Calculated properties

Q: What does r2SCAN give for TlSe-type TlInTe₂ (-3% biaxial strain in the (100) plane)?
A: The c lattice constant is 7.062 Å, the mass density is 7.225 g cm⁻³, the mean distance to the closest neighbouring atom is 2.997 Å, the shortest Te nearest-neighbour distance is 2.819 Å, the distance from Te to its farthest first-shell neighbor is 2.819 Å and the out-of-plane strain ε_⊥ for the (100) orientation is 2.829 %.
In experiments on unstrained TlInTe2 (I4/mcm), a = 8.478, c = 7.186 Å (diffraction).

Q: What does r2SCAN give for TaRhCo₂ (space group P4/mmm) (-2% biaxial strain in the (100) plane)?
A: The c lattice constant is 3.598 Å, the mass density is 13.43 g cm⁻³, the mean distance to the closest neighbouring atom is 2.560 Å, the shortest Co nearest-neighbour distance is 2.560 Å, the distance from Co to its farthest first-shell neighbor is 2.628 Å and the out-of-plane strain ε_⊥ for the (100) orientation is 1.898 %.

Task: estimate the PBEsol result for NaCl₃ (space group R-3m).
Answer: c lattice constant 21.23 Å, mass density 1.839 g cm⁻³, mean distance to the closest neighbouring atom 2.410 Å, shortest Cl nearest-neighbour distance 2.273 Å and distance from Cl to its farthest first-shell neighbor 2.273 Å

Task: estimate the PBEsol result for URh₂Ge₂ (space group I4/mmm) (+0.8% uniaxial strain along [100]).
Answer: c lattice constant 10.33 Å, mass density 11.59 g cm⁻³, mean distance to the closest neighbouring atom 2.568 Å, shortest Rh nearest-neighbour distance 2.437 Å, distance from Rh to its farthest first-shell neighbor 2.444 Å and mean transverse normal strain -0.301 %
In the lab, unstrained URh2Ge2 (ThCr2Si2 type, I4/mmm) shows a = 4.155, c = 9.771 Å (polycrystal).

Q: What does r²SCAN+D3(BJ) give for RuBi₄Br₂ (space group I4/m) (+3% biaxial strain in the (110) plane)?
A: The c lattice constant is 6.987 Å, the mean distance to the closest neighbouring atom is 2.879 Å, the shortest Ru nearest-neighbour distance is 2.768 Å and the distance from Ru to its farthest first-shell neighbor is 2.947 Å.

Task: estimate the r2SCAN result for beta-MoGe₂ (+2.4% biaxial strain in the (100) plane).
Answer: c lattice constant 8.388 Å, mass density 8.574 g cm⁻³, mean distance to the closest neighbouring atom 2.700 Å, shortest Mo nearest-neighbour distance 2.717 Å, distance from Mo to its farthest first-shell neighbor 2.849 Å and out-of-plane strain ε_⊥ for the (100) orientation -1.320 %
In the lab, unstrained MoGe2 (β, I4/mmm) shows a = 3.313, c = 8.195 Å (X-ray diffraction). In the lab, unstrained MoGe2 (β, MoSi2 type, I4/mmm) shows a density of 8.91 g/cm³ (X-ray).

Q: What does r2SCAN give for TiGeSe (space group P4/nmm) (+1% uniaxial strain along [100])?
A: The c lattice constant is 7.879 Å, the mass density is 6.426 g cm⁻³, the mean distance to the closest neighbouring atom is 2.662 Å, the shortest Ti nearest-neighbour distance is 2.715 Å, the distance from Ti to its farthest first-shell neighbor is 2.828 Å and the mean transverse normal strain is -0.247 %.

Q: What does r2SCAN give for Ta₂GaC (space group R-3m) (remark: doubtful)?
A: The c lattice constant is 20.43 Å.

Q: What does r2SCAN give for HfVO₄ (space group I4₁md) (+0.5% uniaxial strain along [100])?
A: The c lattice constant is 6.071 Å, the mass density is 7.279 g cm⁻³, the mean distance to the closest neighbouring atom is 1.939 Å, the shortest V nearest-neighbour distance is 1.906 Å, the distance from V to its farthest first-shell neighbor is 2.018 Å and the mean transverse normal strain is -0.066 %.

Task: estimate the r2SCAN result for MnPdN₂ (space group I-42d) (-3.6% uniaxial strain along [100]).
Answer: c lattice constant 8.571 Å, mass density 7.121 g cm⁻³, mean distance to the closest neighbouring atom 1.850 Å, shortest N nearest-neighbour distance 1.763 Å, distance from N to its farthest first-shell neighbor 1.782 Å and mean transverse normal strain 1.602 %

Q: What does rev-vdW-DF2 give for AuHSe (space group P-1) (remark: doubtful)?
A: The c lattice constant is 9.705 Å.

Task: estimate the r2SCAN result for ordered Hf₂Mo₀.₅W₀.₅Pb (space group P4/mmm) (+3% biaxial strain in the (100) plane).
Answer: c lattice constant 6.732 Å, mass density 13.98 g cm⁻³, mean distance to the closest neighbouring atom 2.898 Å, shortest Pb nearest-neighbour distance 3.051 Å, distance from Pb to its farthest first-shell neighbor 3.528 Å and out-of-plane strain ε_⊥ for the (100) orientation -3.065 %

Task: estimate the r2SCAN result for Ti6O (space group P-31c) (+3.6% biaxial strain in the (10-10) plane).
Answer: c lattice constant 9.803 Å, mass density 4.538 g cm⁻³, mean distance to the closest neighbouring atom 2.112 Å, shortest Ti nearest-neighbour distance 2.101 Å, distance from Ti to its farthest first-shell neighbor 2.133 Å and out-of-plane strain ε_⊥ for the (10-10) orientation -3.356 %
Experiment gives unstrained Ti6O (P-31c) a = 5.14, c = 9.48 Å (diffraction).

Task: estimate the HSE06+D3 result for Ga5H9 (space group I4mm) (at 1 GPa) (remark: doubtful: two programs disagree under rev-vdW-DF2).
Answer: c lattice constant 5.899 Å and volumetric change -12.81 %

Q: What does r2SCAN give for CeIr3 (space group R-3m) (-0.8% uniaxial strain along [11-20]) (remark: doubtful: the cells may differ in a second way, such as a distortion that only some of them made, so their differences needn't come from the stated change)?
A: The c lattice constant is 26.44 Å, the mean distance to the closest neighbouring atom is 2.713 Å, the shortest Ir nearest-neighbour distance is 2.611 Å and the distance from Ir to its farthest first-shell neighbor is 3.557 Å.
Experiment gives unstrained CeIr3 (R-3m) a = 5.29, c = 26.22 Å (diffraction).

Q: What does r2SCAN give for Pt₂Si₃ (space group P6₃/mmc) (+1% biaxial strain in the (10-10) plane)?
A: The c lattice constant is 12.14 Å, the mass density is 9.818 g cm⁻³, the mean distance to the closest neighbouring atom is 2.467 Å, the shortest Pt nearest-neighbour distance is 2.423 Å, the distance from Pt to its farthest first-shell neighbor is 2.740 Å and the out-of-plane strain ε_⊥ for the (10-10) orientation is -1.115 %.
When Pt2Si3 (P63/mmc) is measured, a = 3.841, c = 11.924 Å (film, X-ray diffraction).

Q: What does PBEsol give for Ti₂Co₃Ni₂Al₃ (space group P4mm) (+1.5% uniaxial strain along [100])?
A: The c lattice constant is 14.75 Å, the mass density is 6.500 g cm⁻³, the mean distance to the closest neighbouring atom is 2.485 Å, the shortest Ni nearest-neighbour distance is 2.474 Å, the distance from Ni to its farthest first-shell neighbor is 2.877 Å and the mean transverse normal strain is -0.539 %.

Q: What does r2SCAN give for PdPtCu₂O₄ (space group P2/m) (-3% uniaxial strain along [001])?
A: The c lattice constant is 6.035 Å, the mass density is 9.188 g cm⁻³, the mean distance to the closest neighbouring atom is 1.919 Å, the shortest Pt nearest-neighbour distance is 1.919 Å, the distance from Pt to its farthest first-shell neighbor is 1.919 Å and the mean transverse normal strain is 1.890 %.

Task: estimate the r2SCAN result for Cd₂OTe (space group I-42d) (-1.5% biaxial strain in the (100) plane).
Answer: c lattice constant 11.20 Å, mass density 6.423 g cm⁻³, mean distance to the closest neighbouring atom 2.376 Å, shortest Cd nearest-neighbour distance 2.219 Å, distance from Cd to its farthest first-shell neighbor 2.227 Å and out-of-plane strain ε_⊥ for the (100) orientation 2.351 %

Q: What does r2SCAN give for TlSe-type In₀.₅Ga₀.₅Te (-2% biaxial strain in the (100) plane)?
A: The c lattice constant is 6.649 Å, the mass density is 6.039 g cm⁻³, the mean distance to the closest neighbouring atom is 2.814 Å, the shortest Te nearest-neighbour distance is 2.643 Å, the distance from Te to its farthest first-shell neighbor is 2.643 Å and the out-of-plane strain ε_⊥ for the (100) orientation is 1.866 %.

Task: estimate the PBEsol result for InNbF₅ (space group Imma) (remark: doubtful).
Answer: c lattice constant 8.140 Å

Q: What does r2SCAN give for Hg₃SnSeTe₃ (space group R3m) (remark: doubtful)?
A: The c lattice constant is 41.79 Å.

Q: What does r2SCAN give for PtAgF₆ (space group R-3) (at 4 GPa) (remark: doubtful)?
A: The c lattice constant is 14.33 Å.

Task: estimate the r²SCAN+D3(BJ) result for Sb3Se4 (space group R-3m) (-3.6% uniaxial strain along [11-20]).
Answer: c lattice constant 37.75 Å, mass density 5.883 g cm⁻³, mean distance to the closest neighbouring atom 2.769 Å, shortest Sb nearest-neighbour distance 2.694 Å, distance from Sb to its farthest first-shell neighbor 3.159 Å and mean transverse normal strain 2.825 %